| Formula | Space group | System | Functional | Theoretical smallest direct gap [eV] | experiment |
|---|---|---|---|---|---|
| orthorhombic Li3Ag2F5 | Immm | +0.8% biaxial strain in the (001) plane | PBEsol+D3(BJ) | 1.207 | - |
| GaAlN2 | P3m1 | -2.25% uniaxial strain along [11-20], other dimensions held | GW (G0W0 from PBE) | 4.540 | - |
| trigonal MgCdZnTe3 | P3m1 | - | WC | 0.952 | - |
| YCl3 | - | free-standing 2D crystal | HSE06 | 6.604 | - |
| tetragonal BaTiO3 | P4mm | +0.5% uniaxial strain along [100] | PBE | 2.363 | unstrained BaTiO3 (tetragonal, P4mm): smallest direct gap 3.05 eV (single crystal, 298 K, from k^2 extrapolation, optical absorption edge) |
| monoclinic ordered Sc0.25In0.25Al0.5N | Pm | +1.2% uniaxial strain along [010] | revPBE | 2.303 | - |
| Cs2SrV4O12 | P4/mmm | at 6 GPa | GLLB-SC | 4.413 | - |
| monoclinic ordered Sn1.5Ge0.5SiN4 | Pm | - | revPBE | 1.116 | - |
| hexagonal ordered Ge0.25Si0.75 | P-6m2 | - | WC | 0.639 | - |
| monoclinic SnPtS4 | P2/m | -1% biaxial strain in the (100) plane | PBEsol | 1.144 | - |
| alpha-Si3N4 | - | -2.25% biaxial strain in the (0001) plane, other dimensions held | PBE | 5.023 | unstrained Si3N4 (P31c): optical gap 5.6 eV (powder, diffuse reflectance edge) |
| orthorhombic ZrO2 | Pbcn | - | PBE0@PBE | 6.554 | ZrO2 (monoclinic, P21/c): smallest direct gap 5.3 eV (electron energy loss spectroscopy) |
| PbBr2 | Cmce | +3% biaxial strain in the (001) plane | r2SCAN | 2.987 | unstrained PbBr2 (Pnma): band gap 4.1 eV (8 K, two-photon excitation spectroscopy) |
| GeSi5 | P2/m | - | r2SCAN | 0.890 | - |
| monoclinic ordered GeS0.5Se0.5 | P2_1/m | - | PBE | 1.097 | GeS0.5Se0.5 (alloy, Pnma): smallest direct gap 1.38 eV (polarised absorption and photoreflectance) |
| tetragonal ordered Cs0.5Rb0.5Cl | P4/mmm | +2% biaxial strain in the (001) plane | GW (G0W0 from LDA) | 7.234 | - |
| corundum-type In2O3 | - | - | r2SCAN | 1.808 | In2O3 (cubic, Ia-3): band gap 2.8 eV |
| KAlO2 | Fd-3m | on the lattice of RbAlO2 | PBE | 2.864 | - |
| half-Heusler TiCoSb | - | -1.2% biaxial strain in the (111) plane | PBE0 | 3.129 | - |
| monoclinic ordered Sn0.5Ge0.25Si0.25O2 | C2 | +1.5% biaxial strain in the (100) plane | HSE06@PBE | 4.451 | - |
| ordered SnS0.5Se1.5 | - | free-standing 2D crystal | LDA | 0.874 | - |
| antifluorite Na2Se | - | +2% uniaxial strain along [001] | MS2 | 2.615 | - |
| CdI2 | - | free-standing 2D crystal | PBEsol+D3 | 2.747 | - |
| rock-salt ZnO | - | +4.5% biaxial strain in the (001) plane, other dimensions held | PBE | 1.224 | unstrained ZnO (P63mc): band gap 3.2 eV (bulk) |